First-principles data

With DFT (PBEsol), we obtain for Cl_N (next to 3 Ti and 3 V) in ZrTiVN₃ [P3m1, #156] (8.33% Cl) a unit-cell parameter a of 3.086 Å, a c of 7.535 Å, an average distance from the dopant site to its 6 nearest neighbors of 2.417 Å and a volumetric strain based on volume per atom of 5.273 %.
With hybrid DFT (HSE06), we obtain for P_Si (site 6 of 9) in ordered Ge₀.₂₅Si₀.₇₅ [P3m1, #156] (11.1% P) a computed E_gap (HOMO-LUMO) of 0.000 eV.
With DFT (PBEsol), we obtain for Sn2GeC3Si4 [Cm] an average volume per atom of 16.1 Å3/atom.
With DFT (PBE), we obtain for high-pressure rhombohedral KO₃Cl(112̄0) (8.6 Å film) an IP of 6.49 eV.
Calculations on ordered Rb₀.₅Na₀.₅F(110) [P4/mmm, #123] (7.9 Å film) with DFT (PBEsol) yield a CBM depth below vacuum of 1.03 eV.
Calculations on RuCoSi₂ [P2₁, #4] with SevenNet-l3i5 (machine-learned potential) yield a softest optical mode frequency at q = 0 (negative if unstable) of 111.3 cm⁻¹.
With DFT (PBEsol), we obtain for neutral Alᵢ in CuAu-ordered Al₀.₅In₀.₅As [P4̄m2, #115] (under +2.4% of biaxial strain in the (001) plane (on the ordered crystal's own axes), 32-atom cell, from the pure elements) a defect formation energy of 2.68 eV.
Calculations on Zn substituting for B in calcite-type AlBO3 [R-3c] (1 in 8) with SevenNet-l3i5 (machine-learned potential) yield a substitution energy of 5.93 eV.
Calculations on ordered Hf₀.₅Zr₀.₅O₂(010) [Pc, #7] (15.7 Å film) with HSE06@PBE yield a CBM depth below vacuum of 2.84 eV.
Calculations on Sr₃CrN₃ [P6₃/m, #176] with AM05 yield an electronic density of states near the Fermi level (within about 0.4 eV) of 0.301 states/eV per atom.
Calculations on hcp metallic silver [P6₃/mmc, #194] with EAM (force field) yield an average volume per atom of 17.0 Å3/atom. As measured, it has a volume of 17.81 Å³/atom (diffraction).
Calculations on an ultrathin sheet of tungsten(IV) sulfide with DFT (r2SCAN) yield a unit-cell parameter a of 3.182 Å and a vertical height h between the lowest and highest atoms of 3.120 Å.
With DFT-LDA, we obtain for an ultrathin sheet of ordered W₀.₅Mo₀.₅S₂ [Pmmn, #59] (1 layer) an IP of 5.87 eV.
Calculations on a sheet of 1T-HfSe2 [P-3m1] (5 layers) with HSE06@PBE yield a computed Eg^dir of 2.328 eV. As measured, bulk HfSe2 (1T, P-3m1) has a smallest direct gap of 2.02 eV (reflectivity).
With r2SCAN+D3(BJ)-ATM, we obtain for 2H-GaCuO₂(101̄0) (7.9 Å film) a CBM depth below vacuum of 4.04 eV.
With rev-vdW-DF2, we obtain for C_N (site 2 of 3) in Ti₅NbN₆ [P3̄m1, #164] (4.17% C) an electronic density of states near the Fermi level (within about 0.4 eV) of 0.415 states/eV per atom.